Calculated properties

1. Li3AgNb8O22 (P1, No. 1), (01-1)-oriented surface: r2SCAN meta-GGA surface energy 0.80 J/m²
2. CaLa2SnO6 (R3, No. 146): HSE06 hybrid DFT calculated least direct gap 5.69 eV
3. ScTi2N (Cmmm, No. 65): r2SCAN meta-GGA density 4.25 g/cm³, energy above competing phases 77 meV/atom, cohesive energy 5.57 eV/atom, states at Fermi level 0.88 per eV per atom
4. Cs2Mn3S4 (Ibam, No. 72): r2SCAN+U magnetic moment 0.00 μB per atom
5. K3V3O8 (P-3m1, No. 164): r2SCAN+rVV10 bulk modulus 65 GPa
6. Zn2SnSiAs4 (I-4, No. 82): r2SCAN+rVV10 density 5.20 g/cm³, energy above competing phases 7 meV/atom, cohesive energy 3.24 eV/atom
7. K6Ti2O7 (P21/c): HSE06 hybrid DFT calculated band gap 5.03 eV
8. BaGaAlS4 (P4/nbm, No. 125), (100)-oriented surface: r2SCAN meta-GGA ionization energy 6.48 eV
9. Er5P4S (I4/m): r2SCAN meta-GGA shear modulus 71 GPa, Young's modulus 172 GPa
10. Pr2GeP (Cmcm, No. 63): HSE06 hybrid DFT (remark: 4f levels left out) calculated band gap 0.00 eV
11. Zr5Pb3As (P63/mcm), (11-22) surface: BEEF-vdW, on RPBE's structures adsorption energy of H by BEEF-vdW -0.96 eV
12. PtGa3(NO2)4(NO3)16 (C2, No. 5), (11-1)-oriented surface: r2SCAN+rVV10 (remark: perhaps lowered by a distortion) surface energy 0.18 J/m²
13. Sc2In2N (R-3m, No. 166), (10-14)-oriented surface: r2SCAN meta-GGA surface energy 0.91 J/m²
14. La2BiCuS5 (Pnma, No. 62): r2SCAN meta-GGA bulk modulus 74 GPa
15. BiAsTe3 (R3m, No. 160): r2SCAN+rVV10 magnetic moment 0.00 μB per atom
16. Ag2PbP2O7 (P-1, No. 2): HSE06 hybrid DFT calculated least direct gap 4.30 eV, calculated band gap with spin-orbit coupling 4.01 eV, density 5.61 g/cm³, energy above competing phases -5 meV/atom
17. LiMg2Ag2 (I4/mmm, No. 139), (110)-oriented surface: r2SCAN meta-GGA work function 3.81 eV
18. EuGe2-type SrGe2: r2SCAN meta-GGA volume 25.4 Å³ per atom; vs expt.: volume 25.11 Å³/atom (diffraction)
19. HfTiCN (R3m, No. 160): r2SCAN+rVV10 shear modulus 200 GPa, Young's modulus 480 GPa
20. KSmS2 (R-3m, No. 166), (10-14)-oriented surface: r2SCAN+rVV10 (remark: 4f levels left out) semilocal electron affinity 2.58 eV, semilocal ionisation energy 5.13 eV
21. BaCdCl4 (I41/a, No. 88): r2SCAN+rVV10 density 3.71 g/cm³, energy above competing phases 34 meV/atom, cohesive energy 3.66 eV/atom
22. AgSbSe3 (Pnma, No. 62): r2SCAN+rVV10 formation energy -0.12 eV per atom
23. Nb5Mo (C2/m, No. 12), (31-3)-oriented surface: r2SCAN meta-GGA work function 4.55 eV
24. Ca15Bi32GeO64 (C2/m, No. 12): HSE06 hybrid DFT calculated band gap 1.89 eV
25. Pt3B (P6/mmm, No. 191): r2SCAN meta-GGA formation energy -0.06 eV per atom
26. cubic K2SiF6 (Fm-3m): HSE06 hybrid DFT calculated band gap 10.14 eV; vs expt.: optical gap 9.6 eV (powder, 7.3 K, exciton peak in synchrotron VUV luminescence excitation spectrum)
27. CaAl2Sb2O7 (R32, No. 155): r2SCAN+rVV10 formation energy -2.54 eV per atom
28. Cu4TiS4 (I-42m, No. 121): an optimally tuned hybrid (PBE-based) tuned share of exact exchange at short range 21.6 %, spread of the Wannier function that it's tuned on 3.05 Å²
29. ZrTeS (P21/m, No. 11), orbitals: S Te Zr: r2SCAN+rVV10 share of Zr d at the bottom of a free layer's empty states 78 %
30. Na2HfS3 (C2/m): G0W0 with the Bethe-Salpeter equation (from r2SCAN) (remark: estimated for the indirect exciton, with the direct one at 3.40 eV) calculated optical gap by G0W0 and the Bethe-Salpeter equation 3.25 eV
31. zircon-type ScVO4 (I41/amd, No. 141): TASK calculated excess of the least direct gap over the band gap in TASK 0.00 eV
32. β-Mg3As2 (P-3m1): G0W0@r2SCAN (with r2SCAN's spin-orbit coupling added) calculated least direct gap by G0W0 with spin-orbit coupling 2.13 eV, calculated excess of the least direct gap over the band gap by G0W0 with spin-orbit coupling 0.19 eV